Simulation summary

MnAl2Ge [Cmcm, No. 63], (001) surface plane, film 15.7 angstroms in thickness by HSE12 -> density of states within about 0.2 eV of the Fermi level 0.318 states/eV per atom, spin polarisation near the Fermi level -5.91 %, largest spin moment on one atom 3.305 μB
InGeI3 [Cmcm, No. 63] by LDA (remark: doubtful: it includes the strain energy of another functional's geometry) -> formation energy -0.7 eV per atom
ZrTiSi4 [P-1, No. 2] by HSEsol -> calculated band gap 0.0 eV
Hf3ZrSe6Te2 [Cm], sheet, 1 layer by r2SCAN -> ionization energy 5.2 eV
BaIr [R-3m, No. 166], neutral vacancy on the barium sublattice, barium-rich, 28 atoms/cell by PET-OMat-S (machine-learned potential) -> formation energy 2.2 eV
Ti2NbSb [P4/mmm, No. 123], (110) surface plane, film 7.3 angstroms in thickness by HSE06 -> density of states within about 0.2 eV of the Fermi level 0.876 states/eV per atom
InGa4AsSb4 [Cm, No. 8], (010) surface plane, film 8.6 angstroms in thickness by PBEsol -> ionization energy 4.6 eV
La2Zn3InAl4 [P-4m2], neutral In-on-Zn antisite (4-fold site), 30-atom cell by HSE06 (remark: doubtful) -> density of states within about 0.4 eV of the Fermi level 0.202 states/eV per atom
CaTi2O4 [Cmcm, No. 63] by LDA -> density of states within about 0.4 eV of the Fermi level 0.430 states/eV per atom
SrCa5Ag6 [P2/m, No. 10] by r2SCAN -> density of states within about 0.4 eV of the Fermi level 0.661 states/eV per atom
La3Pt4Ge2 [C2/m, No. 12] by PBEsol (remark: without LO-TO splitting) -> highest zone-center phonon 238 cm⁻¹
WAl12 [Im-3, No. 204], sodium substitutional on aluminum, substitution level 1/24 by HSE06 -> substitution energy 1.9 eV
Pd4Ge [Cmmm, No. 65], (100) surface plane, film 4.0 angstroms in thickness by PBEsol (remark: doubtful) -> density of states within about 0.2 eV of the Fermi level 0.733 states/eV per atom
Y6BS5 [C2/m, No. 12], (010) surface plane, film 11.6 angstroms in thickness by HSE06 (remark: doubtful: it includes the strain energy of another functional's geometry) -> surface energy 1.0 J/m²
MgPtO3 [R3c, No. 161], (11-20) surface plane, film 5.2 angstroms in thickness by BEEF-vdW -> ionization energy 6.3 eV
Cs2RuCl6 [Fm-3m, No. 225], (110) surface plane, film 7.2 angstroms in thickness by PBEsol -> magnetic moment 0.2 μB per atom
Cd4ZnSe5 [I-4] by PBEsol+D3(BJ) -> hole mass (harmonic mean over directions) 0.160 m_e
WSTe [Pm, No. 6], nanosheet, 2 layers thick by WC -> calculated band gap 1.0 eV
Sb3TeSe [P2/m] by SG4 -> density of states within about 0.4 eV of the Fermi level 0.475 states/eV per atom
SrSn2Ge2, (11-20) surface slab, thickness ≈ 10 Å, indices referred to the ordered cell, Pb substituted for the outermost Sn by r2SCAN -> density of states within about 0.2 eV of the Fermi level 0.526 states/eV per atom
SnGeBi4Te8, antimony substitutional on bismuth (site 1 of 2) in a sheet, dopant: Sb, 25% by LDA -> electron affinity 4.5 eV
La2Zn2Al3 [Cmcm] by mBEEF -> density of states within about 0.4 eV of the Fermi level 0.521 states/eV per atom
VPd12 [Im-3, No. 204], zinc substitutional on palladium, substitution level 1/24 by TASK -> density of states within about 0.4 eV of the Fermi level 1.018 states/eV per atom
La2WO6 [P2_1/c, No. 14], neutral interstitial hydrogen atom, 36-atom cell, μi = μi(pure element) by PBEsol -> formation energy 0.5 eV
TiVRhGa [F-43m] by PBEsol -> elastic constant C12 138.4 GPa, elastic constant C44 116.3 GPa, largest spin moment on one atom 2.214 μB, Poisson's ratio (Hill average) 0.283, longitudinal speed of sound in a polycrystal 6.164 km/s, transverse speed of sound in a polycrystal 3.389 km/s
ZnHgIn8Sb8Se2 [Cm] by PET-OMat-S+D3(BJ) (machine-learned potential) -> volume 33 Å³ per atom
C15 TiCr2 by r2SCAN -> lattice constant a 6.808 Å; vs experiment: a = 6.926 Å (MgCu2 type)
FePt4Ni3 [I4/mmm, No. 139], (100) surface plane, film 7.6 angstroms in thickness by PBEsol -> density of states within about 0.2 eV of the Fermi level 1.303 states/eV per atom, spin polarisation near the Fermi level -35.13 %, largest spin moment on one atom 3.213 μB
half-Heusler TiPtGe, gold substitutional on titanium, substitution level 1/8 by PBEsol -> substitution energy 4.0 eV
NbAu2 [P6/mmm], Sb substituting for Au, 1 in 18 by HSE06 (remark: doubtful) -> substitution energy 1.4 eV
MgB7 [C2/m, No. 12], nitrogen substitutional on boron (site 2 of 5), substitution level 1/56 by HSE06 -> calculated widest gap near the Fermi level 1.189 eV, calculated gap between filled and empty levels 0.613 eV; vs experiment: undoped MgB7 (Imma): band gap 1.9 eV (single crystal, UV-vis spectroscopy)
BaFeTeO6 [P312, No. 149] by HLE16 -> magnetic moment 0.4 μB per atom